According to r2SCAN, GaBPSb (P3m1, no. 156) (pressure: 1.5 GPa) has an atomic volume of 18.9 Å³/atom.

At the PBEsol level, B1 LaS (-1.6% (001) biaxial strain) shows an atomic volume of 23.8 Å³/atom. In the lab, unstrained LaS (Fm-3m) shows a volume of 24.24 Å³/atom (diffraction).

According to r2SCAN, rock-salt CaSe has an atomic volume of 26.2 Å³/atom.

At the PBE+D3(BJ) level, antifluorite Na2Se (Fm-3m) (-0.5% biaxial strain in the (111) plane) shows an atomic volume of 24.9 Å³/atom. Experimentally, unstrained Na2Se (Fm-3m) has a volume of 26.31 Å³/atom (diffraction).

According to PET-MAD-S 1.6 (machine-learned potential), cubic BaCl₂ (pressure: 6 GPa) has an atomic volume of 28.8 Å³/atom. In the lab, BaCl2 (Fm-3m) at ambient pressure shows a volume of 32.95 Å³/atom (diffraction).

According to PBEsol, LaAlGe (I4₁md, no. 109) (pressure: 0.5 GPa) has an atomic volume of 22.7 Å³/atom. In experiments on LaAlGe (I41md) at ambient pressure, the volume is 23.23 Å³/atom (diffraction).

According to PBEsol, cubic BaF2 (Fm-3m) (remark: doubtful) has an atomic volume of 19.2 Å³/atom. When it is measured, the volume is 19.86 Å³/atom (diffraction).

According to PET-OMat-S (machine-learned potential), Hf₂CSn MAX phase has an atomic volume of 17.5 Å³/atom.

According to PBEsol, NaYSe₂ (R3̄m, no. 166) (-0.8% (0001) biaxial strain) has an atomic volume of 24.7 Å³/atom.

According to r2SCAN, zinc-blende GaAs (F-43m) has an atomic volume of 22.7 Å³/atom. Experiment gives it a volume of 22.59 Å³/atom (diffraction).

According to PET-OMAD-S (machine-learned potential), TaP (I41md) has an atomic volume of 15.4 Å³/atom.

According to PET-OMAD-S (machine-learned potential), TiAlN₂ (P4̄m2, no. 115) has an atomic volume of 11.3 Å³/atom.

According to PBE+D3, CaO (pressure: 15 GPa) has an atomic volume of 12.5 Å³/atom. In experiments on CaO (Fm-3m) at ambient pressure, the volume is 13.92 Å³/atom (300 K, diffraction).

At the PBEsol level, AlB2-type TaB2 (P6/mmm) (at 4 GPa) shows an atomic volume of 8.9 Å³/atom. When TaB2 (P6/mmm) at ambient pressure is measured, the volume is 8.90 Å³/atom (diffraction).

According to PW91, tetragonal YC₂ (I4/mmm, no. 139) has an atomic volume of 14.0 Å³/atom. Measurements on YC2 (I4/mmm) find a volume of 13.95 Å³/atom (diffraction).

At the PBEsol level, MgZn₃O₄ (Pm3̄m, no. 221) shows an atomic volume of 9.6 Å³/atom.

According to PET-OMat-S (machine-learned potential), zinc-blende ZnO (+1% (111) biaxial strain) has an atomic volume of 12.5 Å³/atom. In experiments on unstrained ZnO (P63mc), the volume is 11.90 Å³/atom (298 K, diffraction).

At the PW91 level, rhombohedral BaTiO₃ (pressure: 5 GPa) shows an atomic volume of 12.8 Å³/atom. In experiments on BaTiO3 (R3m) at ambient pressure, the volume is 12.84 Å³/atom (diffraction).

According to RPBE, B1 ScS (+2% (111) biaxial strain) has an atomic volume of 18.7 Å³/atom. Experimentally, unstrained ScS (Fm-3m) has a volume of 17.23 Å³/atom (diffraction).

According to MACE-MPA-0 (machine-learned potential), rock-salt BaTe (-1% (001) biaxial strain) has an atomic volume of 43.6 Å³/atom. In the lab, unstrained BaTe (Fm-3m) shows a volume of 42.62 Å³/atom (diffraction).

According to PBE, Ba₃SrCl₈ (Pm3̄m, no. 221) has an atomic volume of 32.7 Å³/atom.

At the PBEsol level, MgZnSSe (P3m1, no. 156) shows an atomic volume of 22.4 Å³/atom.

According to LDA, AlAs (pressure: 6 GPa) has an atomic volume of 21.1 Å³/atom. In experiments on AlAs (F-43m) at ambient pressure, the volume is 22.67 Å³/atom (diffraction).

At the EAM (force field) level, L10 AuCu (P4/mmm) (+0.5% biaxial strain in the (001) plane) shows an atomic volume of 14.4 Å³/atom. Experimentally, unstrained AuCu (P4/mmm) has a volume of 14.39 Å³/atom (diffraction).